* 4H-ZnS, +1.6% uniaxial deformation along [0001]: GGA-PBEsol atomic volume 19.4 Å³/atom [experimental value: unstrained ZnS (4-layer polytype, P63mc): volume 19.81 Å³/atom (diffraction)]
* Mg2Ru2P (P4/mbm): HSE atomic volume 15.4 Å³/atom
* MnTe (Cmc2_1): GGA-PBEsol atomic volume 29.0 Å³/atom [experimental value: MnTe (P63/mmc): volume 24.89 Å³/atom (diffraction)]
* BaFBr (Pnma): HSE atomic volume 32.2 Å³/atom [experimental value: BaFBr (P4/nmm): volume 25.20 Å³/atom (diffraction)]
* Mg4Ta2O9 (P6_3/m): r2SCAN+D3(BJ)-ATM atomic volume 11.0 Å³/atom [experimental value: Mg4Ta2O9 (P-3c1): volume 10.82 Å³/atom (diffraction)]
* ordered In0.25Ga0.75As0.25Sb0.75 (Cm): HSE atomic volume 23.3 Å³/atom
* DyRuAsO (P4/nmm): HSE atomic volume 16.3 Å³/atom [experimental value: volume 16.20 Å³/atom (295 K, diffraction)]
* Ti6BAs2 (P-62m): OFR2 atomic volume 14.6 Å³/atom
* InAl4N2Sb3 (R3m): HSEsol atomic volume 21.4 Å³/atom
* Mg7In (Fm-3m): PET-OMAD-S (machine-learned potential) atomic volume 22.4 Å³/atom
* ZrGeO4 (I4_1/a), under biaxial strain of +0.8% in the (100) plane: r²SCAN atomic volume 10.6 Å³/atom [experimental value: unstrained ZrGeO4 (I41/a): volume 10.41 Å³/atom (diffraction)]
* V2O5 (P-1), at 12 GPa: LDA atomic volume 10.7 Å³/atom [experimental value: V2O5 (Pmmn) at ambient pressure: volume 12.91 Å³/atom (diffraction)]
* ScAs3Se2Te4 (R3m): vdW-DF-cx atomic volume 26.3 Å³/atom
* SrLaTi2O6 (I-42m): r²SCAN atomic volume 12.0 Å³/atom
* HfFe5 (F-43m), under 7.5 GPa: optPBE-vdW atomic volume 12.6 Å³/atom
* Bi2Se3 (P21/m), -4.5% biaxial strain in the (100) plane: GGA-PBEsol atomic volume 29.3 Å³/atom [experimental value: unstrained Bi2Se3 (R-3m): volume 28.38 Å³/atom (diffraction)]
* ZrNb2Si2 (P4/mbm): BEEF-vdW atomic volume 16.8 Å³/atom
* NaLiZnSiSe4 (Pc): r²SCAN atomic volume 24.9 Å³/atom
* TiNbCSi (Pmm2): PET-MAD-S 1.6 (machine-learned potential) atomic volume 13.9 Å³/atom
* WNbC (P-3m1): MS1 atomic volume 13.1 Å³/atom
* NaCdP (P63/mmc): PBEsol+D3(BJ) (remark: doubtful: it relaxed to a cell whose proportions differ from the given one's by over 8%) atomic volume 20.1 Å³/atom
* Cu2HgSnSeTe3 (Cm): SG4 atomic volume 28.0 Å³/atom
* ordered Hg0.75Cd0.25Se0.5Te0.5 (R3m): optPBE-vdW atomic volume 34.0 Å³/atom
* TiWVC3 (P3m1), -1% biaxial strain in the (10-10) plane: GGA-PBEsol atomic volume 9.5 Å³/atom
* GaAl2N3 (Immm), under biaxial strain of -1.5% in the (010) plane: GGA-PBEsol atomic volume 8.5 Å³/atom
* Au2CdSnTe4 (I-42m): PET-OMAD-S (machine-learned potential) atomic volume 32.7 Å³/atom
* LaAlSe2 (P2_1/m): LDA atomic volume 23.1 Å³/atom
* RaS2 (C2/c), under biaxial strain of -1.6% in the (001) plane: HISS atomic volume 31.2 Å³/atom
* Al4PAs3 (Pmm2): r2SCAN+D3(BJ) atomic volume 21.9 Å³/atom
* Na3TeO3F3 (R3), at 3 GPa: r²SCAN atomic volume 12.6 Å³/atom
* BaO (P6_3/mmc), under 6 GPa: PET-OMAD-S (machine-learned potential) atomic volume 22.4 Å³/atom
* ordered Zn0.5Hg0.5Se0.5Te0.5 (P3m1), under biaxial strain of -3% in the (001) plane: Stillinger-Weber (force field) atomic volume 27.0 Å³/atom